intermetallic TaRh3, (0001)-oriented film, about 11 Å thick, with Cu for the outermost Rh by SOGGA => work function 4.6 eV
TlCoBiCl6 [P312] by r²SCAN => formation energy -1.1 eV/atom
Fr3KBr4 (francium potassium bromide) [Cmmm, No. 65] by LAK (remark: doubtful) => hole mass (harmonic mean over directions) 1.351 m_e
Ta2W [I4/mmm], (001) surface, 14.6 Å film by GGA-PBEsol => surface energy 3.0 J/m2
Al4N3P [Pm, No. 6], substitutional Sb on the P site, 1 in 4 by DD-r2SCANH (remark: doubtful) => theoretical widest gap near the Fermi level 1.143 eV
hexagonal vanadium diboride(10-11) surface, 7.8 Å film by DFT-LDA => work function 5.0 eV; vs expt.: VB2 (P6/mmm): work function = 3.95 eV (thermionic emission)
Ni3Cu2Ga [P-3m1], (11-20) surface, 7.9 Å film by DFT-LDA => work function 5.2 eV
Ta4Al2CN(11-20) surface [P-3m1, No. 164], 4.5 Å film by r²SCAN => work function 3.8 eV
intermetallic BaMg2AgGa(100) surface [I4mm, No. 107], 4.7 Å film by HSE (remark: doubtful) => density of states within about 0.2 eV of the Fermi level 0.555 states/eV per atom
ScSbSeTe2 [C2/m, No. 12] by rVV10 => volume 31 Å³/atom
intermetallic IrCu2Al4 [Cmmm, No. 65], neutral Cu vacancy, 28-atom cell by r²SCAN => mean outward shift of the defect site's first shell of neighbours -0.036 Å, largest shift of a host atom 0.137 Å
intermetallic Pd4Ag5(001) surface [I4/mmm, No. 139], 7.9 Å film by HSE12s (remark: doubtful: it includes the strain energy of another functional's geometry) => surface energy 1.1 J/m2
r-boron nitride [R3m, No. 160] by rVV10 => theoretical widest gap near the Fermi level 4.092 eV, theoretical gap between filled and empty levels 4.092 eV; vs expt.: optical gap = 5.95 eV (3-layer polytype, 8 K, micro-photoluminescence)
CsKC2 [Pnma] by PET-MAD-S 1.6+D3(BJ) (machine-learned potential) => volume 27 Å³/atom
intermetallic NbW2Mo4(100) surface [Fmmm, No. 69], 7.9 Å film by GGA-PBEsol => work function 4.2 eV
C1b NiMnSb, substitutional Cu on the Ni site, 1 in 8 by PET-OMat-S (machine-learned potential) => substitution energy 0.8 eV
HfI4 [P-1] by DD-r2SCANH => theoretical widest gap near the Fermi level 3.684 eV, theoretical gap between filled and empty levels 3.684 eV
YCu3P2 (yttrium copper phosphide) [P-3m1, No. 164], (11-20) surface, 3.9 Å film by GGA-PBEsol => ionization energy 4.3 eV
In5AlP2As4 [P3m1, No. 156], neutral As vacancy (site 4 of 4), 48-atom cell by MS1 (remark: doubtful: the moment doesn't fit the electron count, so bands are partly filled on this k-mesh) => net spin moment of the cell 0.556 μB, largest spin moment on one atom 0.059 μB
Pt5S8Se2 [P-3m1, No. 164], substitutional Br on the Se site, 1 in 6 by PET-OMat-S+D3(BJ) (machine-learned potential) (remark: doubtful: it relaxed to a cell whose proportions differ from the given one's by over 8%) => substitution energy 0.3 eV
Fe6GaGe (iron gallium germanide) [Fm-3m, No. 225] by r²SCAN => Poisson's ratio (Hill average) 0.310, longitudinal speed of sound in a polycrystal 5.545 km/s, transverse speed of sound in a polycrystal 2.912 km/s, elastic Debye temperature 421.9 K
FeIr2Rh [I4/mmm], (100) surface, 3.8 Å film by GGA-PBEsol => density of states within about 0.2 eV of the Fermi level 1.409 states/eV per atom, spin polarisation near the Fermi level -6.62 %, largest spin moment on one atom 2.646 μB
Na2GeHfSe4 [P2/m, No. 10], neutral Na vacancy (site 2 of 2), 32-atom cell, from the pure elements by PET-OMAD-S (machine-learned potential) => formation energy 1.7 eV
orthorhombic copper germanate [Pmma, No. 51], substitutional Te on the Cu site, 1 in 8 by PBEsol+D3(BJ) (remark: not the ground state; doubtful: the moment doesn't fit the electron count, so bands are partly filled on this k-mesh) => theoretical widest gap near the Fermi level 0.431 eV, theoretical gap between filled and empty levels 0.000 eV; vs expt.: undoped CuGeO3 (orthorhombic chain germanate, Pmma): band gap = 3.5 eV (optical absorption)
Rh6Al6SiGe2 [R-3, No. 148] by PET-MAD-S 1.6 (machine-learned potential) => shear modulus (Hill average) 71.99 GPa, Young's modulus (Hill average) 188.4 GPa, highest zone-centre vibration of the computed cell 365.8 cm⁻¹, energy of mixing from Rh2Al2Si and Rh2Al2Ge in the P-3m1 structure 1.270 meV/atom, Poisson's ratio (Hill average) 0.308, longitudinal speed of sound in a polycrystal 6.097 km/s
intermetallic LaSc2Ga4(100) surface [Immm, No. 71], 8.1 Å film by vdW-DF-C09 => density of states within about 0.2 eV of the Fermi level 0.960 states/eV per atom
MgTiF6 (magnesium hexafluorotitanate) [Fm-3m, No. 225] by r²SCAN => lattice constant a 7.687 Å
TiPtSi2 [Pmn21], (100) surface, 4.0 Å film by HSE => density of states within about 0.2 eV of the Fermi level 0.402 states/eV per atom
HgZn2S2Te(100) surface [Imm2, No. 44], 4.0 Å film by HSE => electron affinity 3.3 eV
intermetallic V4W3 [I4/mmm, No. 139], neutral W vacancy (14-fold site), 35-atom cell by GGA-PBEsol => density of states within about 0.4 eV of the Fermi level 1.079 states/eV per atom
Cu2GeS2Se(010) surface [Imm2, No. 44], 16.8 Å film by GGA-PBEsol => work function 4.6 eV
intermetallic Sc3CoZn2(110) surface [P4/mmm, No. 123], 6.8 Å film by HSE => net magnetic moment 0.1 μB/atom